compound & space group & system & theory & remark & result & experiment \\
\hline
LuScTe & P4/nmm & - & rSCAN & - & density of states within about 0.2 eV of the Fermi energy 0.812 states/eV per atom & - \\
Al₃NP₂ & P3m1 & -1% (0001) biaxial strain & B3PW91 & - & computed minimum direct band gap 1.275 eV & - \\
Ga₂Al₂AsBi₃ & P3m1 & - & DFT (r2SCAN) & metallic, and in good metals electrons carry most of the heat; the lattice part leaves out scattering by electrons, so may be too high & lowest optical phonon frequency at Γ (imaginary shown as negative) 29.86 cm^-1; lattice thermal conductivity at 300 K, averaged over x, y and z 8.971 W/(m K); lattice contribution to the thermal conductivity normal to the c axis at 300 K 9.564 W/(m K); mean κ_lat of the monoisotopic crystal at T = 300 K 8.999 W/(m K) & - \\
Be2SSe & P-4m2 & -0.8% uniaxial strain along [110] & PBEsol+D3(BJ) & - & E_strain 0.388 meV atom⁻¹; σ_uniaxial (tensile > 0) -0.877 GPa & - \\
In3Se2 & C2/m & - & HISS & - & computed E_gap 0.0 eV & - \\
TaC & P-62m & - & DFT (r2SCAN) & - & V/N 12 Å³/atom & TaC (Fm-3m): volume = 11.04 Å³/atom (diffraction) \\
Ba₂Mn₄PbGe₃ (barium manganese lead germanide) & Amm2 & - & PET-OMat-S (machine-learned potential) & doubtful: it relaxed to a cell whose proportions differ from the given one's by over 8% & V/N 24 Å³/atom & - \\
Sr₃Ba₃P₃ICl₂ & Cm & - & DFT (r2SCAN) & - & V/N 35 Å³/atom & - \\